Computed values

compound, space group, case, measured, functional, result
Sc2InAl3As6, Pm, -, -, DFT-r2SCAN, mass density 5.127 g cm⁻³; average nearest-neighbor distance ⟨d_NN⟩ 2.644 angstrom; lattice constant a 6.638 angstrom; b-axis lattice constant 3.801 angstrom; unit-cell edge length c 9.439 angstrom; lattice parameter β (conventional cell) 90.47 degrees
ordered MgS0.25Se0.75, "Pm-3m, No. 221", -1.6% [110] uniaxial strain, -, DFT-r2SCAN, mass density 3.897 g cm⁻³; average nearest-neighbor distance ⟨d_NN⟩ 2.683 angstrom; min. Mg–1NN distance 2.683 angstrom; longest Mg–X distance (X = first-shell neighbor) 2.710 angstrom; avg. transverse strain ε_T 0.344 %
Ir, I4/mmm, -, "Ir (fcc, Fm-3m): density = 22420 kg/m³ (290 K)", DFT-r2SCAN, mass density 21.77 g cm⁻³; average nearest-neighbor distance ⟨d_NN⟩ 2.647 angstrom; lattice constant a 3.329 angstrom; unit-cell edge length c 2.647 angstrom; mean distance between the iridium site and the 10 closest atoms 2.690 angstrom
RbHS, Cmc21, at 3 GPa, -, DFT-r2SCAN, mass density 2.995 g cm⁻³; average nearest-neighbor distance ⟨d_NN⟩ 1.895 angstrom; d_min(Rb–any atom) 2.961 angstrom
PdTi8, "I4/mmm, No. 139", -, -, DFT-PBEsol, mass density 5.613 g cm⁻³; average nearest-neighbor distance ⟨d_NN⟩ 2.744 angstrom; lattice constant a 9.783 angstrom; unit-cell edge length c 3.025 angstrom; mean radius of the first coordination shell around the titanium site 2.877 angstrom
TiLuNO2, "I212121, No. 24", -, -, DFT-r2SCAN, mass density 7.944 g cm⁻³; average nearest-neighbor distance ⟨d_NN⟩ 2.020 angstrom; lattice constant a 5.380 angstrom; b-axis lattice constant 5.464 angstrom; unit-cell edge length c 7.647 angstrom; average distance between Lu and its 5 nearest neighbours 2.268 angstrom
iron tetraboride (FeB4), "Immm, No. 71", -, -, DFT-r2SCAN, mass density 4.564 g cm⁻³; average nearest-neighbor distance ⟨d_NN⟩ 1.746 angstrom; lattice constant a 3.038 angstrom; b-axis lattice constant 4.515 angstrom; unit-cell edge length c 5.256 angstrom; mean distance between the iron site and the 12 closest atoms 2.123 angstrom
Rb4Sr4AsPBi2, "I4mm, No. 107", -, -, DFT-HSE06, mass density 3.889 g cm⁻³; average nearest-neighbor distance ⟨d_NN⟩ 3.299 angstrom; lattice constant a 7.860 angstrom; unit-cell edge length c 16.82 angstrom; mean radius of the first coordination shell around the rubidium site 4.266 angstrom
Cd2ZnSeTe2, "P3m1, No. 156", -, -, DFT-PBEsol, mass density 5.732 g cm⁻³; average nearest-neighbor distance ⟨d_NN⟩ 2.665 angstrom; lattice constant a 4.389 angstrom; unit-cell edge length c 10.84 angstrom; mean distance between the zinc site and the 4 closest atoms 2.610 angstrom
ordered Ga0.75Al0.25P, "P-4m2, No. 115", -, -, DFT-r2SCAN, mass density 3.675 g cm⁻³; average nearest-neighbor distance ⟨d_NN⟩ 2.363 angstrom; lattice constant a 3.861 angstrom; unit-cell edge length c 10.91 angstrom; mean distance between the phosphorus site and the 4 closest atoms 2.364 angstrom
Hf2GaN, P63/mmc, -, -, DFT-r2SCAN, mass density 11.90 g cm⁻³; average nearest-neighbor distance ⟨d_NN⟩ 2.398 angstrom; lattice constant a 3.205 angstrom; unit-cell edge length c 13.82 angstrom; mean distance between the hafnium site and the 3 closest atoms 2.241 angstrom
ordered Ge0.75Sn0.25, "P3m1, No. 156", -, -, DFT-r2SCAN, mass density 5.412 g cm⁻³; average nearest-neighbor distance ⟨d_NN⟩ 2.515 angstrom; lattice constant a 4.162 angstrom; unit-cell edge length c 6.884 angstrom; mean distance between the tin site and the 4 closest atoms 2.609 angstrom
InGd2, "P63/mmc, No. 194", -, "a = 5.413, c = 6.756 Å (diffraction)", DFT-PBEsol, mass density 8.608 g cm⁻³; average nearest-neighbor distance ⟨d_NN⟩ 3.173 angstrom; lattice constant a 5.357 angstrom; unit-cell edge length c 6.664 angstrom; mean radius of the first coordination shell around the gadolinium site 3.434 angstrom
Hf3SnCGe3, "P3m1, No. 156", -, -, DFT-r2SCAN, mass density 7.407 g cm⁻³; average nearest-neighbor distance ⟨d_NN⟩ 2.449 angstrom; lattice constant a 4.064 angstrom; unit-cell edge length c 13.85 angstrom; mean radius of the first coordination shell around the hafnium site 2.542 angstrom
TlNi5, "Cmmm, No. 65", -, -, DFT-r2SCAN, mass density 11.21 g cm⁻³; average nearest-neighbor distance ⟨d_NN⟩ 2.482 angstrom; lattice constant a 3.685 angstrom; b-axis lattice constant 10.97 angstrom; unit-cell edge length c 3.650 angstrom; mean distance between the nickel site and the 12 closest atoms 2.582 angstrom
Zn4PdNi3As4, "P-43m, No. 215", -, -, DFT-r2SCAN, mass density 7.562 g cm⁻³; average nearest-neighbor distance ⟨d_NN⟩ 2.448 angstrom; lattice constant a 5.701 angstrom; average distance between Ni and its 8 nearest neighbours 2.440 angstrom; average distance between Pd and its 8 nearest neighbours 2.558 angstrom
Al2ZnMg3Ba4, "Cm, No. 8", -, -, DFT-r2SCAN, mass density 3.631 g cm⁻³; average nearest-neighbor distance ⟨d_NN⟩ 3.117 angstrom; lattice constant a 7.861 angstrom; b-axis lattice constant 11.25 angstrom; unit-cell edge length c 7.854 angstrom; lattice parameter β (conventional cell) 102.4 degrees
Li2NbPO6, R-3, -, -, DFT-HSE06, mass density 4.422 g cm⁻³; average nearest-neighbor distance ⟨d_NN⟩ 1.786 angstrom; lattice constant a 4.936 angstrom; unit-cell edge length c 12.48 angstrom; mean distance between the phosphorus site and the 6 closest atoms 1.699 angstrom
Ca4As2BrI, "R-3m, No. 166", -, -, DFT-r2SCAN, mass density 3.617 g cm⁻³; average nearest-neighbor distance ⟨d_NN⟩ 3.005 angstrom; lattice constant a 4.348 angstrom; unit-cell edge length c 43.49 angstrom; mean radius of the first coordination shell around the calcium site 3.014 angstrom
SnCsCO3F, "P-6m2, No. 187", -, -, DFT-r2SCAN, mass density 4.471 g cm⁻³; average nearest-neighbor distance ⟨d_NN⟩ 1.872 angstrom; lattice constant a 5.379 angstrom; unit-cell edge length c 4.901 angstrom; mean distance between the tin site and the 8 closest atoms 2.639 angstrom
SbAlO2S, "P4mm, No. 99", -, -, DFT-HSE06, mass density 4.849 g cm⁻³; average nearest-neighbor distance ⟨d_NN⟩ 2.054 angstrom; lattice constant a 3.660 angstrom; unit-cell edge length c 5.439 angstrom; mean distance between the antimony site and the 4 closest atoms 2.285 angstrom
CuSnAl, "Ima2, No. 46", -, -, DFT-r2SCAN, mass density 6.708 g cm⁻³; average nearest-neighbor distance ⟨d_NN⟩ 2.645 angstrom; lattice constant a 5.221 angstrom; b-axis lattice constant 6.314 angstrom; unit-cell edge length c 6.284 angstrom; average distance between Al and its 15 nearest neighbours 3.087 angstrom
BAl3N2P2, "P3m1, No. 156", -, -, DFT-r2SCAN, mass density 2.647 g cm⁻³; average nearest-neighbor distance ⟨d_NN⟩ 1.925 angstrom; lattice constant a 3.501 angstrom; unit-cell edge length c 10.74 angstrom; mean distance between the boron site and the 4 closest atoms 1.899 angstrom
AuZr, "P4/nmm, No. 129", -, -, DFT-r2SCAN, mass density 12.01 g cm⁻³; average nearest-neighbor distance ⟨d_NN⟩ 2.873 angstrom; lattice constant a 3.542 angstrom; unit-cell edge length c 6.351 angstrom; mean distance between the zirconium site and the 14 closest atoms 3.188 angstrom